LaAu2Cd2 in I4/mmm (on the lattice of LaAu2Ag2) was studied in DFT (r2SCAN), where its calculated energy band gap equals 0.00 eV. orthorhombic ZnCd₃Te₃S in No. 25 (under uniaxial strain of -1% in the [001] direction) was studied in DFT-PBEsol, where its calculated direct band gap equals 0.416 eV. Within rVV10, monoclinic Zr₄P₂Se₃S in No. 6 (under uniaxial strain of -1.5% in the [100] direction) (remark: without LO-TO splitting) is found to have a highest-frequency Γ mode without LO–TO splitting of 363 cm⁻¹. Within DFT (r2SCAN), tetragonal Zr₂MgSi in No. 123 (fixed MgZr₂Ga cell) is found to have an average nearest-neighbor distance ⟨d_NN⟩ of 3.028 angstrom and a mean Si-site bond distance (CN = 12) of 3.045 angstrom. ScCo3Al2 in P4/mmm was studied in DFT (r2SCAN) (remark: without LO-TO splitting), where its highest-frequency Γ mode without LO–TO splitting equals 403 cm⁻¹. B4 ZnO (ε = +1% along [11̄00], all other strain components zero) was studied in PET-OMAD-S+D3(BJ) (machine-learned potential), where its softest optical mode frequency at q = 0 (negative if unstable) equals 83.82 cm⁻¹. rhombohedral GaYCO in No. 166 was studied in DFT-PBEsol, where its average volume per atom equals 13.4 Å³/atom. Within r2SCAN+SOC, tetragonal PtNb₄ in No. 87 is found to have an average volume per atom of 17.4 Å³/atom. trigonal Cd₃MgSe₂Te₂ in No. 156 (at 8 GPa) was studied in DFT (r2SCAN) (remark: without LO-TO splitting), where its highest-frequency Γ mode without LO–TO splitting equals 328 cm⁻¹. Within DFT (r2SCAN), Ta2Nb3W in R-3m is found to have a DOS within ~0.2 eV of E_F of 0.346 states/eV per atom. Within r2SCAN+D4, orthorhombic In₂GaBP₄ in No. 38 (remark: doubtful: it includes the strain energy of another functional's geometry) is found to have a formation energy of -0.17 eV per atom. cubic Cu₃N in No. 221 (+1.6% (110) biaxial strain) was studied in DFT (r2SCAN) (remark: without LO-TO splitting), where its highest-frequency Γ mode without LO–TO splitting equals 679 cm⁻¹. Experimentally, Cu3N (cubic anti-ReO3, Pm-3m) has a highest zone-centre phonon of 629.1 cm⁻¹ (film, FTIR reflectivity and transmissivity).